First-principles data

| crystal | symmetry | system | functional | remark | result | lab value |
|---|---|---|---|---|---|---|
| BaHfAl4 | F-43m | +1% biaxial strain in the (111) plane | DFT-PBE | - | atomic volume 21 A^3/atom | - |
| ordered Hf0.5Zr0.5S2 | - | 2D form, +2.4% uniaxial strain along a shortest lattice vector, other dimensions held | DFT (LDA) | - | E_vac − E_CBM 5.5 eV | - |
| MgSiO3 | R32 | +2.4% uniaxial strain along [1-100], other dimensions held | DFT-PBE | - | average nearest-neighbor distance 1.860 Å; smallest first-neighbour distance of silicon 1.816 Å; maximum first-shell bond length around silicon 1.855 Å | - |
| SrHfZn2 | P4/mmm | +2% uniaxial strain along [001] | DFT-PBE | - | mean transverse strain ε_trans -0.722 % | - |
| CdI2 | R-3m | - | rVV10 | - | density 5.547 g cm⁻³; average nearest-neighbor distance 3.043 Å; unit-cell edge length a 4.311 Å; lattice constant c 40.88 Å; avg. NN distance at the Cd site (6 neighbors) 3.043 Å | CdI2 (α (C6), P-3m1): density 5.67 g/cm³ |
| ordered Cd0.6Zn0.4Se | R3m | +0.5% biaxial strain in the (11-20) plane | SevenNet-0 (machine-learned potential) | - | strain energy Es 0.327 meV per atom; mean in-plane normal stress in the tension-positive convention 0.380 GPa | - |
| Ge2CO2 | I-4m2 | -0.8% biaxial strain in the (001) plane | HSE06@PBE | - | computed Eg^dir 2.798 eV | - |
| EuZn2Ge2 | I4/mmm | - | DFT-PBE | - | magnetic moment 1.4 Bohr magnetons per atom | saturation moment per atom 1.32 μB (powder, in a saturating field, 2 K, magnetization at 5.5 T) |
| ordered AlP0.25Sb0.5As0.25 | Pmm2 | at 4 GPa | B3LYP | - | computed band gap Eg 1.9 eV | - |
| ordered Ge2SbBr0.5I0.5 | Cm | - | DFT-PBEsol | - | formation enthalpy -0.1 eV/atom | - |
| SrBiCuSe3 | Cmcm | - | DFT-PBEsol | - | computed band gap Eg 1.1 eV | - |
| SnPbSi4Ge6 | Pm | -4.5% biaxial strain in the (010) plane, other dimensions held | optB88-vdW | - | DOS near EF (about ±0.4 eV) 0.052 states/eV per atom; strain energy Es 50.03 meV per atom; mean in-plane normal stress in the tension-positive convention -7.755 GPa | - |
| SrSbSe2F | P4/nmm | -1.2% biaxial strain in the (001) plane | PBE+D3(BJ) | - | strain energy Es 2.770 meV per atom; mean in-plane normal stress in the tension-positive convention -1.525 GPa | - |
| ordered In0.125Ga0.875N | P3m1 | - | PET-MAD-S 1.6+D3(BJ) (machine-learned potential) | - | formation enthalpy -0.6 eV/atom | - |
| ordered Cd0.5Hg0.25Zn0.25S | P3m1 | -0.8% biaxial strain in the (0001) plane | DFT-PBE | - | atomic volume 24 A^3/atom | - |
| CoNiSe2 | P-3m1 | - | MACE-MPA-0 (machine-learned potential) | - | formation enthalpy -0.2 eV/atom | - |
| Mg2Cd2Se3Te | P3m1 | +1.2% biaxial strain in the (0001) plane | SevenNet-0+D3(BJ) (machine-learned potential) | - | strain energy Es 1.832 meV per atom; mean in-plane normal stress in the tension-positive convention 0.832 GPa | - |
| rutile (titanium(IV) oxide) | - | - | LAK | doubtful: it includes the strain energy of another functional's geometry | formation enthalpy -3.4 eV/atom | formation enthalpy -945 kJ/mol (rutile, 298.15 K) |
| Fe2MnPd2Ni3 | Pmm2 | - | DFT-PBE | not the ground state | computed band gap Eg 0.0 eV | - |
| anduoite (ruthenium diarsenide) | - | - | PET-MAD-S 1.6+D3(BJ) (machine-learned potential) | - | lowest optical phonon frequency at Γ (imaginary shown as negative) 131.6 cm⁻¹ | - |
| ordered Ge0.625Si0.375 | P3m1 | at 2 GPa | DFT-PBE | - | atomic volume 22 A^3/atom | - |
| ordered AlP0.5As0.5 | R3m | at 2 GPa | GFN1-xTB (tight binding) | - | atomic volume 21 A^3/atom | - |
| Li6Hf2O7 | C2/c | -1.5% biaxial strain in the (001) plane | HSE06@PBE | - | computed Eg^dir 5.955 eV | - |
| Ge8SSe7 | Cm | -2.25% uniaxial strain along [010] | DFT (LDA) | - | electron band mass 0.23 m₀ | - |
| CaCu5-type LaCo5 | - | - | DFT-PBEsol | - | magnetic moment 1.1 Bohr magnetons per atom | saturation moment per atom 1.18 μB (CaCu5 type, 4.2 K) |
| S | P3121 | +2.25% biaxial strain in the (0001) plane, other dimensions held | PBE+D3 | - | strain energy Es 1.691 meV per atom; mean in-plane normal stress in the tension-positive convention 0.337 GPa | - |
| EuInO2Cl | Cmcm | - | PBE+U | - | magnetic moment 1.4 Bohr magnetons per atom | - |
| SnGe2Sb2Se6 | R3m | - | rev-vdW-DF2 | - | formation enthalpy -0.3 eV/atom | - |
| zinc-blende germanium carbide | F-43m | - | DFT-PBE | without LO-TO splitting | highest optical phonon frequency at Γ 646 cm⁻¹ | - |
| CsAs4F13 | I-4 | - | DFT-PBEsol | - | total (electronic + ionic) dielectric constant 11 | - |
| ordered GaSe0.5S0.5 | - | 2D form | revPBE+D3(BJ) | - | computed Eg^dir 2.465 eV | - |
| BaSrTi2O6 | P4mm | - | DFT-PBEsol | - | atomic volume 12 A^3/atom | - |